* MoNbW₄ [C2/m]: HISS calculated energy band gap 0.00 eV
* CSiSn₂ [P3m1], ε_[0001] = -1%, uniaxial: LDA calculated energy band gap 0.00 eV
* PRu₂Zn [P4/mmm]: HSE06 calculated energy band gap 0.00 eV
* AlBP2 [Pmn21]: r2SCAN calculated energy band gap 0.85 eV
* Cu₂STe₂ [C2/m], +3% (001) biaxial strain, out-of-plane dimension fixed: SOGGA calculated energy band gap 0.00 eV
* NiAuAl2 [R3m]: HSE12s+SOC calculated energy band gap 0.00 eV
* Cu, ε_[110] = +2%, uniaxial: HSE06 calculated energy band gap 0.00 eV [experiment: unstrained Cu (Fm-3m): band gap 0 eV (a metal, no gap)]
* Al₂AsIn₂N₂P [Pmm2]: HSE06 calculated energy band gap 0.00 eV
* BrIPb [P2₁/m], -2% isotropic strain within the (100) plane: vdW-DF2 calculated energy band gap 2.53 eV
* As₄Ca₃Cd₂ [C2/m], same cell size and shape as Ca₃Cd₂P₄: r2SCAN calculated energy band gap 0.00 eV
* In2Al2P3Sb [R3m], -1% biaxial strain in the (11-20) plane: GW (G0W0@r²SCAN) calculated energy band gap 1.35 eV
* SrThBr6 [R-3], +2% biaxial strain in the (0001) plane, other dimensions held: r2SCAN calculated energy band gap 4.39 eV
* Cd2Zn4SeS5 [P1]: SCAN calculated energy band gap 1.91 eV
* LaPSeSr [R3m], +1.6% (0001) biaxial strain, out-of-plane dimension fixed: HSE06 calculated energy band gap 1.70 eV
* I₂NiSe₆ [P1̄]: MS1 calculated energy band gap 0.64 eV
* AgGaO₂ [I4̄2d], ε_[110] = +1.2%, uniaxial: HSE06 calculated energy band gap 1.63 eV [experiment: unstrained AgGaO2 (α, R-3m): band gap 2.4 eV]
* Br₆NO₂Pd [Cmmm], under 1.5 GPa pressure: PBEsol+SOC calculated energy band gap 0.00 eV
* AsAuSr [P6̄m2], same cell size and shape as SrAuP: HSE06 calculated energy band gap 0.00 eV
* B20 GeRu, ε_[001] = -2%, uniaxial: HSE06 (remark: doubtful) calculated energy band gap 0.47 eV [experiment: unstrained GeRu (B20 cubic, P213): band gap 0.15 eV (ceramic, electrical resistivity)]
* Al₃GaNP₃ [Pmm2]: DD-r²SCANH calculated energy band gap 1.91 eV
* AgAl₄Si [R3̄m]: HSE03 calculated energy band gap 0.00 eV
* Ni₅Ti [Cmmm]: HISS calculated energy band gap 0.00 eV
* Ag₂Ti [Cmcm], same cell size and shape as TiCu₂: OFR2 calculated energy band gap 0.00 eV
* AlSb, -1.5% isotropic strain within the (110) plane: DD-PBE0 calculated energy band gap 1.47 eV [experiment: unstrained AlSb (zincblende, F-43m): band gap 1.62 eV]